Relaxed structures from a DFT study of Au on Mo's site in MoO3 (Pnma)

They can include metastable forms and reference structures, such as a clean host or a free molecule. Learned potentials proposed many of the starting structures, and made any amorphous part.

A periodic cell (AuMo31O96, charge -5), relaxed in HSE06 with forces of up to 0.15 eV/Å left:
128
Lattice="0 7.3568 -7.8071 0 -7.3568 -7.8071 -13.7642 0 0" pbc="T T T"
Mo -5.433 0.931 -13.975
O -3.791 0.933 -13.818
O -1.219 -0.965 -13.711
O -5.92 -0.906 -13.682
O -7.724 0.937 -13.694
O -9.91 -0.883 -13.508
Mo -8.262 -0.92 -13.399
O -12.461 0.939 -13.305
Mo -1.437 -0.929 -12.015
Mo -1.445 2.738 -12.017
O -3.094 -0.942 -11.863
O -3.103 2.762 -11.871
O -5.603 -2.727 -11.786
O -5.631 0.937 -11.806
O -0.963 -2.783 -11.678
O -10.739 -2.725 -11.665
O -8.023 -0.886 -11.685
O -1.007 0.902 -11.736
O -12.941 -0.968 -11.629
O -8.037 2.73 -11.645
O -12.989 2.778 -11.616
Mo -12.29 0.91 -11.53
Mo -12.382 -2.77 -11.439
O -10.635 0.93 -11.414
Mo -5.412 -2.724 -10.072
Mo -5.43 0.949 -10.088
Mo -5.492 4.653 -10.062
O -1.22 -4.642 -9.858
O -3.775 -2.723 -9.865
O -3.792 0.923 -9.896
O -3.852 4.524 -9.855
O -7.651 -2.696 -9.769
O -5.925 -0.887 -9.762
O -1.308 -0.905 -9.849
O -1.341 2.71 -9.842
O -5.914 -4.525 -9.736
O -9.834 -4.382 -9.728
O -12.542 -2.803 -9.725
O -12.68 0.912 -9.703
O -7.72 0.935 -9.742
O -5.913 2.733 -9.748
O -7.618 4.532 -9.708
O -12.519 4.602 -9.722
O -9.86 -0.969 -9.636
O -9.842 2.913 -9.626
Mo -8.215 -4.514 -9.443
Mo -8.228 -0.867 -9.425
Mo -8.207 2.859 -9.405
Mo -1.34 -4.645 -8.137
Mo -1.466 -0.925 -8.136
Mo -1.482 2.73 -8.129
Mo -1.354 6.454 -8.137
O -5.66 -6.403 -7.872
O -2.985 -4.488 -7.872
O -12.958 -0.933 -7.856
O -3.115 -0.911 -7.912
O -5.63 0.902 -7.858
O -3.127 2.696 -7.88
O -5.623 4.607 -7.857
O -3.007 6.344 -7.902
O -1.087 -6.453 -7.797
O -13.034 -4.47 -7.807
O -5.632 -2.695 -7.848
O -0.981 -2.709 -7.84
O -10.72 0.93 -7.816
O -0.99 0.899 -7.786
O -12.988 2.743 -7.846
O -1.021 4.519 -7.835
O -13.041 6.254 -7.795
O -8.066 -4.482 -7.709
O -8.047 -0.903 -7.717
Mo -12.376 0.903 -7.684
O -8.034 2.735 -7.663
O -8.111 6.345 -7.71
O -10.789 -2.822 -7.634
Mo -12.454 -2.807 -7.486
Mo -12.47 4.592 -7.456
O -10.806 4.59 -7.541
Au -11.353 -6.488 -7.181
Mo -5.419 4.601 -6.156
Mo -5.451 -2.731 -6.136
Mo -5.446 0.925 -6.149
O -3.782 4.582 -5.971
O -5.944 -4.572 -5.866
O -1.214 -4.585 -5.902
O -3.817 -2.706 -5.934
O -1.302 -0.945 -5.915
O -12.566 0.903 -5.937
O -3.81 0.885 -5.947
O -5.923 2.764 -5.856
O -1.27 2.751 -5.915
O -12.705 -2.74 -5.764
O -7.762 -2.719 -5.756
O -9.903 -0.882 -5.752
O -5.988 -0.901 -5.796
O -7.73 0.918 -5.791
O -7.733 4.599 -5.83
O -9.895 -4.643 -5.71
O -9.923 2.728 -5.686
O -12.722 4.544 -5.725
Mo -8.281 2.768 -5.565
Mo -8.255 -4.595 -5.54
Mo -8.289 -0.896 -5.427
Mo -1.448 -0.93 -4.207
Mo -1.441 2.75 -4.209
O -10.793 -2.855 -3.951
O -5.674 -2.747 -3.972
O -12.947 -0.938 -3.954
O -3.093 -0.909 -3.969
O -5.623 0.969 -3.969
O -3.09 2.754 -4.014
O -0.977 -2.761 -3.876
O -0.951 0.909 -3.949
O -12.906 2.738 -3.943
O -8.014 2.825 -3.861
O -10.683 0.842 -3.78
O -8.229 -0.819 -3.711
Mo -12.356 0.895 -3.68
Mo -12.417 -2.786 -3.634
Mo -5.451 0.94 -2.254
O -5.802 -0.875 -1.961
O -1.211 -0.908 -2.047
O -12.603 0.891 -2.03
O -3.813 1.028 -2.025
O -7.665 1.075 -1.989
O -9.996 -1.65 -1.913
Mo -8.86 -0.541 -1.442
O -9.938 0.654 -0.808

A periodic cell (AuMo31O96, charge +1, net moment 2 μB), relaxed in DD-RSH-CAM with forces of up to 0.29 eV/Å left:
128
Lattice="0 7.3568 -7.8071 0 -7.3568 -7.8071 -13.7642 0 0" pbc="T T T"
O -10.746 0.92 -14.204
Mo -5.471 0.92 -13.984
O -11.905 0.92 -13.9
O -1.203 -0.914 -13.792
O -3.847 0.92 -13.823
O -5.992 -0.918 -13.67
O -7.786 0.92 -13.598
O -9.813 -1.069 -13.493
Mo -8.189 -0.947 -13.275
Mo -1.382 -0.929 -12.093
Mo -1.382 2.769 -12.093
O -2.995 -0.868 -11.874
O -2.995 2.708 -11.875
O -5.691 -2.757 -11.773
O -0.898 -2.739 -11.768
O -12.877 -0.864 -11.751
O -5.667 0.92 -11.778
O -0.787 0.92 -11.82
O -12.877 2.704 -11.752
O -10.749 -2.78 -11.579
O -8.039 -0.927 -11.589
O -10.85 0.92 -11.552
O -8.039 2.766 -11.589
Mo -12.374 -2.755 -11.441
Mo -12.46 0.92 -11.233
Mo -5.484 -2.755 -10.087
Mo -5.492 0.92 -10.083
Mo -5.484 4.594 -10.087
O -1.281 -4.561 -9.855
O -3.862 -2.722 -9.927
O -1.192 -0.873 -9.863
O -3.874 0.92 -9.881
O -1.192 2.713 -9.863
O -3.862 4.562 -9.927
O -5.989 -4.594 -9.766
O -12.594 -2.69 -9.762
O -6.005 -0.92 -9.763
O -6.005 2.76 -9.764
O -12.595 4.527 -9.761
O -7.78 -2.769 -9.702
O -7.742 0.92 -9.702
O -7.78 4.608 -9.703
O -9.872 -0.885 -9.604
O -12.587 0.92 -9.554
O -9.872 2.723 -9.603
O -9.882 -4.721 -9.547
Mo -8.252 -4.608 -9.387
Mo -8.253 -0.918 -9.386
Mo -8.252 2.758 -9.386
Mo -1.511 -4.575 -8.163
Mo -1.404 -0.914 -8.169
Mo -1.404 2.754 -8.168
Mo -1.511 6.415 -8.164
Au -12.531 -6.437 -8.027
O -3.121 -4.412 -7.979
O -3.024 -0.923 -7.981
O -3.024 2.763 -7.98
O -3.121 6.252 -7.98
O -5.683 -6.437 -7.86
O -1.258 -6.437 -7.881
O -12.902 -4.531 -7.941
O -5.646 -2.751 -7.868
O -0.89 -2.737 -7.853
O -5.666 0.92 -7.868
O -5.646 4.59 -7.868
O -0.89 4.576 -7.853
O -12.902 6.371 -7.941
O -12.886 -0.9 -7.765
O -0.895 0.92 -7.811
O -12.886 2.74 -7.765
O -8.05 -4.609 -7.702
O -10.769 -2.76 -7.742
O -8.071 -0.922 -7.697
O -8.071 2.761 -7.697
O -10.769 4.599 -7.742
O -8.05 6.448 -7.703
O -10.773 0.919 -7.608
Mo -12.386 -2.767 -7.519
Mo -12.393 0.92 -7.47
Mo -12.386 4.607 -7.518
Mo -5.474 -2.745 -6.177
Mo -5.462 0.92 -6.181
Mo -5.475 4.585 -6.177
O -1.203 -4.603 -5.985
O -3.857 -2.753 -5.951
O -3.84 0.92 -6
O -3.857 4.593 -5.951
O -5.992 -4.599 -5.863
O -5.981 -0.91 -5.859
O -1.248 -0.931 -5.934
O -5.981 2.75 -5.858
O -1.247 2.771 -5.934
O -12.545 -2.807 -5.817
O -7.696 -2.744 -5.802
O -7.749 0.92 -5.805
O -12.546 4.647 -5.816
O -7.696 4.583 -5.801
O -9.813 -4.448 -5.686
O -9.864 -0.934 -5.711
O -12.634 0.919 -5.746
O -9.864 2.772 -5.71
Mo -8.189 -4.57 -5.468
Mo -8.245 -0.912 -5.489
Mo -8.245 2.752 -5.489
Mo -1.454 -0.921 -4.247
Mo -1.453 2.761 -4.247
O -3.072 -0.938 -4.062
O -3.072 2.778 -4.062
O -5.691 -2.76 -3.966
O -0.898 -2.778 -3.961
O -5.644 0.919 -3.965
O -0.967 0.92 -3.963
O -12.89 -0.931 -3.946
O -12.889 2.771 -3.947
O -10.75 -2.737 -3.771
O -8.089 -0.913 -3.796
Mo -12.402 0.92 -3.78
O -10.779 0.919 -3.791
O -8.088 2.751 -3.796
Mo -12.374 -2.762 -3.634
Mo -5.482 0.92 -2.273
O -12.815 0.92 -2.073
O -1.281 -0.956 -2.049
O -5.989 -0.923 -1.958
O -3.863 0.92 -2.044
O -7.713 0.92 -1.903
O -9.882 -0.796 -1.739
Mo -8.252 -0.91 -1.58

A periodic cell (AuMo31O96, net moment 1 μB), relaxed in DD-RSH-CAM with forces of up to 0.41 eV/Å left:
128
Lattice="0 7.3568 -7.8071 0 -7.3568 -7.8071 -13.7642 0 0" pbc="T T T"
O -10.609 0.917 -14.127
Mo -5.481 0.92 -13.982
O -11.835 0.92 -13.927
O -1.218 -0.922 -13.791
O -3.858 0.92 -13.834
O -5.993 -0.915 -13.669
O -7.825 0.92 -13.59
O -9.81 -1.179 -13.471
Mo -8.206 -0.952 -13.276
Mo -1.387 -0.921 -12.094
Mo -1.387 2.76 -12.094
O -3.002 -0.864 -11.88
O -3.002 2.703 -11.881
O -5.7 -2.757 -11.769
O -0.903 -2.737 -11.774
O -12.855 -0.873 -11.772
O -5.677 0.921 -11.78
O -0.805 0.919 -11.832
O -12.855 2.712 -11.771
O -10.747 -2.813 -11.55
O -8.032 -0.932 -11.586
O -8.034 2.774 -11.586
O -10.788 0.92 -11.513
Mo -12.375 -2.757 -11.443
Mo -12.41 0.919 -11.293
Mo -5.483 -2.754 -10.083
Mo -5.5 0.92 -10.084
Mo -5.483 4.594 -10.083
O -1.26 -4.566 -9.861
O -3.861 -2.718 -9.932
O -1.208 -0.876 -9.878
O -3.882 0.92 -9.884
O -1.209 2.714 -9.879
O -3.862 4.558 -9.933
O -5.985 -4.591 -9.763
O -12.628 -2.69 -9.767
O -6.004 -0.92 -9.761
O -6.004 2.76 -9.761
O -12.626 4.532 -9.768
O -7.785 -2.772 -9.699
O -7.751 0.92 -9.712
O -7.784 4.612 -9.699
O -9.879 -0.894 -9.606
O -12.601 0.919 -9.619
O -9.879 2.736 -9.606
O -9.883 -4.723 -9.547
Mo -8.258 -4.608 -9.384
Mo -8.261 -0.919 -9.395
Mo -8.26 2.76 -9.395
Mo -1.489 -4.586 -8.168
Mo -1.41 -0.915 -8.183
Mo -1.41 2.753 -8.184
Mo -1.488 6.424 -8.168
O -3.101 -4.41 -7.981
O -3.032 -0.916 -7.98
O -3.031 2.754 -7.979
O -3.101 6.248 -7.982
Au -12.455 -6.437 -7.948
O -5.705 -6.437 -7.859
O -1.285 -6.437 -7.889
O -12.946 -4.5 -7.88
O -5.642 -2.75 -7.87
O -0.911 -2.72 -7.856
O -5.67 0.92 -7.87
O -5.641 4.591 -7.87
O -0.911 4.559 -7.856
O -12.947 6.339 -7.878
O -10.796 -2.769 -7.767
O -12.914 -0.894 -7.792
O -0.907 0.92 -7.825
O -12.914 2.734 -7.794
O -10.795 4.609 -7.769
O -8.051 -4.607 -7.698
O -8.069 -0.914 -7.705
O -10.791 0.921 -7.654
O -8.069 2.755 -7.705
O -8.053 6.45 -7.697
Mo -12.41 -2.766 -7.509
Mo -12.413 0.92 -7.481
Mo -12.41 4.605 -7.509
Mo -5.48 -2.747 -6.176
Mo -5.458 0.92 -6.183
Mo -5.48 4.587 -6.176
O -1.217 -4.598 -5.984
O -3.838 0.919 -6.002
O -5.993 -4.601 -5.862
O -3.865 -2.752 -5.937
O -5.974 -0.907 -5.858
O -1.25 -0.927 -5.937
O -5.972 2.747 -5.859
O -1.25 2.765 -5.937
O -3.864 4.592 -5.937
O -12.545 -2.761 -5.8
O -7.678 -2.734 -5.806
O -12.617 0.92 -5.768
O -7.747 0.92 -5.803
O -12.543 4.599 -5.8
O -7.675 4.574 -5.806
O -9.812 -4.342 -5.665
O -9.859 -0.945 -5.723
O -9.858 2.788 -5.723
Mo -8.207 -4.565 -5.469
Mo -8.244 -0.914 -5.492
Mo -8.243 2.754 -5.491
Mo -1.435 2.762 -4.25
Mo -1.434 -0.923 -4.25
O -5.701 -2.759 -3.962
O -0.903 -2.781 -3.966
O -3.054 -0.927 -4.048
O -5.642 0.921 -3.964
O -0.94 0.919 -3.964
O -3.054 2.765 -4.048
O -12.904 -0.929 -3.942
O -12.905 2.768 -3.941
O -8.092 -0.914 -3.796
O -10.774 0.921 -3.798
O -8.092 2.756 -3.796
O -10.746 -2.705 -3.744
Mo -12.403 0.92 -3.737
Mo -12.374 -2.761 -3.637
Mo -5.486 0.92 -2.27
O -1.259 -0.953 -2.054
O -5.985 -0.925 -1.956
O -12.733 0.92 -2.044
O -3.87 0.92 -2.033
O -7.713 0.92 -1.905
O -9.882 -0.794 -1.741
Mo -8.258 -0.908 -1.577

A periodic cell (AuMo31O96, charge -1), relaxed in DD-RSH-CAM with forces of up to 0.16 eV/Å left:
128
Lattice="0 7.3568 -7.8071 0 -7.3568 -7.8071 -13.7642 0 0" pbc="T T T"
Mo -5.467 0.914 -13.995
O -3.848 0.887 -13.797
O -1.279 -0.987 -13.729
O -5.983 -0.926 -13.682
O -9.843 -0.872 -13.601
O -7.712 0.922 -13.632
O -12.371 0.747 -13.422
Mo -8.231 -0.918 -13.336
Mo -1.347 2.713 -12.075
Mo -1.38 -0.95 -12.034
O -2.975 2.752 -11.928
O -5.682 -2.765 -11.786
O -2.999 -0.964 -11.786
O -5.664 0.921 -11.789
O -0.923 0.89 -11.784
O -0.88 -2.816 -11.719
O -12.908 -1.016 -11.715
O -12.857 2.765 -11.703
O -10.741 -2.782 -11.622
O -8.081 -0.932 -11.643
Mo -12.237 0.877 -11.563
O -8.045 2.766 -11.621
O -10.6 0.902 -11.491
Mo -12.362 -2.77 -11.37
Mo -5.481 -2.762 -10.096
Mo -5.478 0.919 -10.095
Mo -5.47 4.588 -10.096
O -3.863 -2.773 -9.909
O -3.861 0.927 -9.903
O -1.284 2.727 -9.874
O -3.851 4.55 -9.93
O -5.986 -4.601 -9.777
O -1.292 -4.608 -9.781
O -1.228 -0.955 -9.836
O -5.987 -0.92 -9.787
O -12.611 0.846 -9.848
O -5.989 2.756 -9.777
O -7.742 -2.765 -9.727
O -12.485 -2.646 -9.684
O -7.75 0.92 -9.739
O -12.563 4.597 -9.7
O -7.751 4.606 -9.729
O -9.856 -4.646 -9.637
O -9.86 -0.936 -9.645
O -9.871 2.79 -9.617
Mo -8.239 -4.6 -9.424
Mo -8.251 -0.918 -9.421
Mo -8.255 2.76 -9.423
Mo -1.43 -0.952 -8.15
Mo -1.45 2.718 -8.179
Mo -1.499 -4.623 -8.091
Mo -1.459 6.405 -8.116
O -12.877 -4.348 -8.03
O -3.057 -0.932 -7.953
O -3.085 6.279 -7.955
O -5.659 -6.44 -7.878
O -3.118 -4.506 -7.897
O -5.654 -2.751 -7.88
O -5.663 0.913 -7.885
O -0.927 0.897 -7.853
O -12.944 2.727 -7.908
O -3.07 2.707 -7.935
O -5.642 4.592 -7.884
O -1.181 -6.46 -7.834
O -0.93 -2.754 -7.811
O -12.957 -0.888 -7.808
O -10.769 0.919 -7.778
O -0.957 4.506 -7.819
O -8.068 -4.612 -7.729
O -10.698 -2.473 -7.665
O -8.076 -0.914 -7.726
O -8.06 2.753 -7.73
O -10.806 4.592 -7.657
O -13.062 6.234 -7.668
O -8.012 6.449 -7.737
Mo -12.395 0.938 -7.567
Au -12.249 -6.729 -7.513
O -11.699 -4.918 -7.505
Mo -12.321 -2.612 -7.468
Mo -12.431 4.507 -7.434
Mo -5.476 -2.752 -6.186
Mo -5.476 0.914 -6.192
Mo -5.474 4.587 -6.188
O -1.121 -4.616 -5.967
O -3.862 -2.721 -5.965
O -3.86 0.894 -5.986
O -3.861 4.573 -5.958
O -5.965 -4.597 -5.88
O -5.996 -0.918 -5.872
O -1.229 -0.908 -5.915
O -12.559 0.953 -5.881
O -1.199 2.684 -5.905
O -5.983 2.752 -5.879
O -7.749 -2.758 -5.832
O -12.55 -2.707 -5.779
O -7.735 0.918 -5.825
O -7.744 4.596 -5.845
O -9.843 -4.633 -5.706
O -9.869 -0.876 -5.698
O -9.868 2.736 -5.732
O -12.589 4.375 -5.74
Mo -8.229 -4.599 -5.507
Mo -8.253 -0.914 -5.511
Mo -8.253 2.757 -5.526
Mo -1.368 -0.949 -4.223
Mo -1.374 2.721 -4.218
O -5.684 -2.762 -3.978
O -2.989 -0.924 -3.988
O -5.643 0.919 -3.974
O -3 2.7 -4.027
O -0.863 -2.78 -3.943
O -12.894 -0.917 -3.869
O -0.834 0.883 -3.862
O -10.736 -2.755 -3.768
O -8.065 -0.922 -3.815
O -10.789 0.899 -3.821
O -8.064 2.761 -3.834
O -12.896 2.681 -3.716
Mo -12.365 -2.799 -3.577
Mo -12.381 0.872 -3.456
Mo -5.466 0.915 -2.281
O -3.85 0.924 -2.059
O -1.21 -0.973 -1.993
O -5.962 -0.926 -1.974
O -7.717 0.917 -1.934
O -9.867 -0.851 -1.756
O -12.368 0.729 -1.74
Mo -8.239 -0.915 -1.616

A periodic cell (AuMo31O96, charge -2, net moment 1 μB), relaxed in DD-RSH-CAM with forces of up to 0.28 eV/Å left:
128
Lattice="0 7.3568 -7.8071 0 -7.3568 -7.8071 -13.7642 0 0" pbc="T T T"
Mo -5.502 0.929 -14.005
O -3.87 0.925 -13.846
O -6.002 -0.912 -13.69
O -1.225 -0.938 -13.74
O -7.74 0.927 -13.691
O -9.899 -0.845 -13.603
O -12.463 0.904 -13.647
Mo -8.277 -0.903 -13.36
Mo -1.402 -0.931 -12.042
Mo -1.403 2.775 -12.046
O -5.737 -2.767 -11.809
O -3.019 -0.901 -11.844
O -5.64 0.935 -11.818
O -0.866 0.925 -11.786
O -3.018 2.747 -11.832
O -0.901 -2.756 -11.707
O -10.782 -2.638 -11.657
O -12.948 -0.905 -11.669
O -8.119 -0.865 -11.68
O -8.041 2.719 -11.658
O -12.925 2.75 -11.684
O -10.822 0.896 -11.616
Mo -12.379 -2.739 -11.379
Mo -12.43 0.919 -11.34
Mo -5.592 -2.805 -10.111
Mo -5.467 0.906 -10.118
Mo -5.478 4.579 -10.094
O -3.969 -2.634 -9.881
O -3.843 0.924 -9.893
O -3.852 4.57 -9.886
O -5.852 -4.629 -9.783
O -1.214 -4.574 -9.804
O -9.972 -4.246 -9.778
O -5.967 -0.859 -9.794
O -1.237 -0.884 -9.83
O -5.972 2.746 -9.772
O -1.221 2.728 -9.834
O -7.709 4.529 -9.799
O -12.521 -2.715 -9.683
O -7.644 -2.62 -9.73
O -12.569 0.925 -9.652
O -7.713 0.914 -9.74
O -9.877 2.71 -9.675
O -12.554 4.559 -9.693
O -9.846 -0.977 -9.617
Mo -8.25 2.69 -9.457
Mo -8.216 -0.985 -9.379
Mo -8.951 -5.226 -8.914
O -9.992 -6.256 -8.108
Mo -1.494 -4.58 -8.118
Mo -1.399 -0.914 -8.131
Mo -1.396 2.755 -8.136
Mo -1.487 6.425 -8.112
O -3.109 -4.417 -7.991
O -5.725 -6.451 -7.886
O -5.67 -2.741 -7.858
O -3.011 -0.885 -7.891
O -5.642 0.927 -7.869
O -3.012 2.744 -7.915
O -5.669 4.587 -7.87
O -3.096 6.246 -7.935
O -1.298 -6.435 -7.831
O -12.913 -4.514 -7.776
O -0.914 -2.726 -7.813
O -12.911 -0.899 -7.76
O -0.876 0.922 -7.794
O -12.91 2.736 -7.758
O -8.087 2.759 -7.768
O -0.903 4.564 -7.813
O -8.066 6.337 -7.767
O -12.934 6.355 -7.792
Au -12.464 -6.443 -7.731
O -8.054 -0.911 -7.655
O -10.787 0.914 -7.659
O -8.098 -4.414 -7.613
O -10.767 -2.75 -7.572
O -10.777 4.586 -7.628
Mo -12.39 -2.764 -7.434
Mo -12.398 0.918 -7.428
Mo -12.398 4.601 -7.442
Mo -5.494 -2.748 -6.179
Mo -5.501 0.923 -6.179
Mo -5.518 4.596 -6.174
O -3.867 -2.756 -5.965
O -5.984 -4.599 -5.885
O -1.242 -4.576 -5.94
O -5.969 -0.913 -5.858
O -1.204 -0.899 -5.883
O -3.879 0.952 -5.942
O -1.229 2.745 -5.879
O -6.019 2.762 -5.88
O -3.897 4.578 -5.94
O -7.736 -2.74 -5.756
O -7.737 0.913 -5.845
O -7.77 4.618 -5.835
O -9.903 -4.633 -5.681
O -12.627 -2.721 -5.735
O -9.908 -0.893 -5.697
O -12.56 0.918 -5.714
O -9.92 2.733 -5.718
O -12.617 4.571 -5.748
Mo -8.27 -4.583 -5.548
Mo -8.276 -0.9 -5.548
Mo -8.282 2.765 -5.521
Mo -1.413 -0.909 -4.197
Mo -1.413 2.754 -4.189
O -5.647 -2.78 -3.976
O -3.033 -0.914 -4.027
O -5.694 0.909 -3.972
O -3.03 2.757 -3.981
O -0.906 -2.758 -3.903
O -8.062 -0.921 -3.851
O -0.897 0.922 -3.871
O -8.083 2.724 -3.882
O -10.771 -2.801 -3.8
O -12.881 -0.903 -3.84
O -12.871 2.749 -3.846
O -10.735 0.91 -3.733
Mo -12.385 -2.766 -3.578
Mo -12.356 0.926 -3.594
Mo -5.521 0.927 -2.279
O -3.899 0.818 -2.062
O -6.016 -0.964 -1.975
O -1.247 -0.942 -1.998
O -9.876 -1.121 -1.887
O -7.806 0.815 -1.949
O -12.564 0.922 -1.873
Mo -8.253 -1.042 -1.654

A periodic cell (AuMo31O96, charge -3), relaxed in DD-RSH-CAM with forces of up to 0.29 eV/Å left:
128
Lattice="0 7.3568 -7.8071 0 -7.3568 -7.8071 -13.7642 0 0" pbc="T T T"
Mo -5.493 0.929 -13.996
O -3.863 0.922 -13.835
O -5.989 -0.914 -13.686
O -1.247 -0.948 -13.733
O -7.735 0.926 -13.679
O -9.887 -0.866 -13.591
O -12.504 0.918 -13.465
Mo -8.268 -0.908 -13.354
Mo -1.413 -0.914 -12.037
Mo -1.412 2.759 -12.04
O -5.724 -2.77 -11.808
O -3.034 -0.942 -11.841
O -5.64 0.932 -11.814
O -0.981 0.925 -11.767
O -3.032 2.789 -11.829
O -0.911 -2.775 -11.712
O -10.798 -2.673 -11.665
O -12.95 -0.967 -11.686
O -8.101 -0.88 -11.672
O -8.02 2.725 -11.65
O -12.924 2.814 -11.696
Mo -12.304 0.914 -11.584
O -10.672 0.885 -11.546
Mo -12.398 -2.74 -11.373
Mo -5.581 -2.806 -10.109
Mo -5.461 0.905 -10.114
Mo -5.471 4.581 -10.089
O -3.961 -2.638 -9.87
O -12.635 0.926 -9.864
O -3.837 0.923 -9.899
O -3.848 4.577 -9.876
O -5.843 -4.63 -9.779
O -1.221 -4.582 -9.79
O -9.95 -4.24 -9.763
O -5.956 -0.861 -9.792
O -1.266 -0.921 -9.842
O -5.961 2.746 -9.771
O -1.247 2.766 -9.847
O -7.693 4.537 -9.795
O -12.527 -2.77 -9.671
O -7.623 -2.632 -9.722
O -7.72 0.91 -9.741
O -9.863 2.757 -9.672
O -12.561 4.619 -9.679
O -9.835 -1.033 -9.613
Mo -8.242 2.692 -9.461
Mo -8.211 -0.997 -9.381
Mo -8.939 -5.225 -8.899
Mo -1.402 2.759 -8.152
O -9.979 -6.255 -8.103
Mo -1.495 -4.58 -8.105
Mo -1.407 -0.916 -8.146
Mo -1.485 6.427 -8.1
O -3.114 -4.411 -7.977
O -5.717 -6.448 -7.878
O -5.663 -2.742 -7.852
O -3.021 -0.881 -7.89
O -5.635 0.926 -7.872
O -3.021 2.744 -7.916
O -5.664 4.588 -7.868
O -3.098 6.24 -7.924
O -1.319 -6.434 -7.823
O -0.928 -2.725 -7.808
O -12.93 -0.912 -7.836
O -10.786 0.91 -7.795
O -0.894 0.923 -7.842
O -12.926 2.751 -7.837
O -8.068 2.758 -7.771
O -0.914 4.564 -7.809
O -8.055 6.34 -7.759
O -12.942 -4.512 -7.694
O -8.041 -0.913 -7.656
O -12.958 6.358 -7.703
Au -12.5 -6.439 -7.569
O -8.08 -4.416 -7.591
O -10.775 -2.759 -7.565
Mo -12.401 0.919 -7.55
O -10.783 4.594 -7.625
Mo -12.402 -2.751 -7.434
Mo -12.408 4.591 -7.444
Mo -5.485 -2.746 -6.173
Mo -5.492 0.923 -6.18
Mo -5.509 4.594 -6.172
O -3.861 -2.742 -5.961
O -5.968 -4.598 -5.875
O -1.263 -4.565 -5.933
O -5.961 -0.91 -5.856
O -1.21 -0.881 -5.899
O -7.724 0.913 -5.851
O -3.872 0.952 -5.942
O -1.237 2.728 -5.894
O -6.008 2.76 -5.879
O -3.889 4.566 -5.942
O -12.539 0.92 -5.85
O -12.625 4.492 -5.754
O -7.759 4.614 -5.837
O -9.894 -4.616 -5.664
O -7.727 -2.735 -5.747
O -12.636 -2.643 -5.742
O -9.899 -0.88 -5.707
O -9.914 2.718 -5.742
Mo -8.264 -4.58 -5.542
Mo -8.271 -0.897 -5.548
Mo -8.281 2.762 -5.532
Mo -1.404 -0.913 -4.212
Mo -1.405 2.758 -4.204
O -5.638 -2.774 -3.972
O -3.026 -0.906 -4.022
O -5.685 0.91 -3.971
O -3.025 2.747 -3.977
O -0.912 -2.74 -3.909
O -0.887 0.922 -3.869
O -8.089 2.719 -3.892
O -10.785 -2.775 -3.805
O -12.916 -0.876 -3.828
O -8.061 -0.911 -3.848
O -12.911 2.723 -3.832
O -10.787 0.914 -3.723
Mo -12.402 -2.768 -3.57
Mo -12.404 0.924 -3.501
Mo -5.514 0.927 -2.277
O -3.894 0.815 -2.054
O -6.008 -0.96 -1.971
O -1.249 -0.934 -1.984
O -9.864 -1.117 -1.88
O -7.791 0.818 -1.942
O -12.552 0.921 -1.784
Mo -8.243 -1.037 -1.648
